Calculated properties

## GeSi2O6 (C2, monoclinic), +1% isotropic strain within the (001) plane
SevenNet-l3i5 (machine-learned potential) results
atomic volume: 14 Å^3/atom

## LaBiAl2O6 (I-42m, tetragonal), pressurized to 1.5 GPa
MACE-MPA-0 (machine-learned potential) results
atomic volume: 11 Å^3/atom

## Ni6AuCu2Sn3 (P-3m1, trigonal), -1% isotropic strain within the (0001) plane
MACE-MPA-0 (machine-learned potential) results
atomic volume: 14 Å^3/atom

## Al5InSb6 (P31m, trigonal)
PET-OMat-S (machine-learned potential) results
atomic volume: 31 Å^3/atom

## cobalt pentlandite (Co9S8), -0.75% isotropic strain within the (110) plane
PBEsol results
atomic volume: 13 Å^3/atom
lab value: unstrained Co9S8 (Fm-3m): volume = 14.39 Å³/atom (diffraction)

## Ti3GeO8 (Immm, orthorhombic)
rigid-ion Morse (force field) results
atomic volume: 10 Å^3/atom

## BiIn2GaO6 (R3)
MACE-MPA-0+D3(BJ) (machine-learned potential) results
atomic volume: 13 Å^3/atom

## tungsten(III) fluoride (WF3) (R-3c, rhombohedral)
PBEsol results
atomic volume: 16 Å^3/atom

## TlTi5S8 (C2/m, monoclinic), +2.4% isotropic strain within the (001) plane
PBEsol results
atomic volume: 18 Å^3/atom

## cubic caesium lithium molybdate
r2SCAN results
atomic volume: 21 Å^3/atom

## TaNb2WRu2 (P4mm)
LDA results
atomic volume: 15 Å^3/atom

## Li2CdSiTe4 (I-4, tetragonal)
PBE results
atomic volume: 32 Å^3/atom